At the PBEsol level, Cu2GaAlTe2Se2 in C2, monoclinic (remark: without LO-TO splitting) shows a top zone-centre optical mode of 325 1/cm.

At the r2SCAN level, Sr2Pd3Ge in R-3m, rhombohedral (remark: without LO-TO splitting) shows a top zone-centre optical mode of 190 1/cm.

According to PBEsol, Li2AcInSe3S in Cm, monoclinic has a transverse wave speed cT in a polycrystalline solid of 2.098 km s⁻¹ and a θD^el of 243.0 K.

At the r²SCAN-L level, Cs2NaAsBr5Cl in I4mm, tetragonal shows a ΔE_mix vs. Fm-3m Cs2NaAsBr6 and Fm-3m Cs2NaAsCl6 of 1.496 meV per atom.

According to r2SCAN, Ba2SrW2O9 in R-3m, rhombohedral (+1.12% shear strain between [1-100] and [0001]) has a frequency of the lowest Γ-point optical mode (negative values denote imaginary frequencies) of -27.74 1/cm, an ε∞ (isotropic average) of 4.452 and a mean long-wavelength refractive index of 2.110.

According to LDA, BAl3P3As in Pmm2, orthorhombic has an E_form of -0.33 eV per atom.

According to LAK, NaCl2F in P4/mmm has an electron effective mass m* of 0.56 m0.

At the SCAN+rVV10 level, 2H-AlN (-1% uniaxial strain along [0001]) shows a volume of 10.3 Å^3/atom. In the lab, unstrained AlN (P63mc) shows a volume of 10.43 Å³/atom (diffraction).

At the r2SCAN level, Cs2AgAuTiS4 in C222, orthorhombic (at 2 GPa) shows a frequency of the lowest Γ-point optical mode (negative values denote imaginary frequencies) of 30.18 1/cm, an ε∞ (isotropic average) of 5.219 and a mean long-wavelength refractive index of 2.285.

According to BLYP, SrMgScPt2 in I-4m2, tetragonal has a near-Fermi-level density of states (DOS, window half-width ≈ 0.2 eV) of 0.470 states/eV per atom.

At the LDA level, Sr2SeH2 in I4/mmm, tetragonal (+4.5% shear strain between [110] and [001]) shows a strain energy Es of 2.588 meV per atom and a shear stress of 0.994 GPa.

According to PET-OMAD-S (machine-learned potential), Pb7S2Se2Te3 in C2/m, monoclinic (remark: without LO-TO splitting) has a top zone-centre optical mode of 177 1/cm.

At the mBEEF level, LaYBi2 in R-3m, rhombohedral (-1% biaxial strain in the (10-10) plane) shows a near-Fermi-level density of states (DOS, window half-width ≈ 0.2 eV) of 0.128 states/eV per atom.

At the optB86b-vdW level, Bi-I shows a volume of 35.6 Å^3/atom. Measurements on it find a volume of 35.38 Å³/atom (diffraction).

According to OFR2, Zr2MnRh in P4/mmm, tetragonal has a near-Fermi-level density of states (DOS, window half-width ≈ 0.4 eV) of 0.453 states/eV per atom.

At the TM level, Os2S5 in C2/m, monoclinic shows a volume of 19.6 Å^3/atom.

According to PBEsol, Ag2SbTe in P-6m2, hexagonal has a near-Fermi-level density of states (DOS, window half-width ≈ 0.2 eV) of 0.483 states/eV per atom, a Voigt–Reuss–Hill shear modulus of 17.96 GPa, a polycrystalline Young's modulus (Hill) of 50.11 GPa, an elastic tensor component C11 of 102.4 GPa, an elastic tensor component C12 of 74.18 GPa and an elastic tensor component C13 of 61.14 GPa.

According to HISS, RbH2I in Pmmn, orthorhombic has a calculated band-gap energy of 5.65 eV.

At the HSE06 level, BeZn3S2Se2 in Cmm2, orthorhombic shows a calculated smallest direct gap of 3.269 eV.

According to r2SCAN, L21 ScPt2In has a near-Fermi-level density of states (DOS, window half-width ≈ 0.2 eV) of 0.424 states/eV per atom and an average vF of 7.945 10⁵ m/s.

At the LAK level, RbTlInNbTe4 in I222, orthorhombic (remark: doubtful: it includes the strain energy of another functional's geometry) shows an E_form of -0.60 eV per atom.

According to WC, CsKNa2Te2 in P-3m1, trigonal has an electron effective mass m* of 0.21 m0.

At the MS-B86bl level, Ba2Zn in Amm2, orthorhombic shows a calculated band-gap energy of 0.00 eV.

According to r²SCAN+rVV10, ZnTaF6 in P312, trigonal (remark: doubtful: a missing or small moment may come from starting with too little spin, or none) has an E_form of -2.94 eV per atom.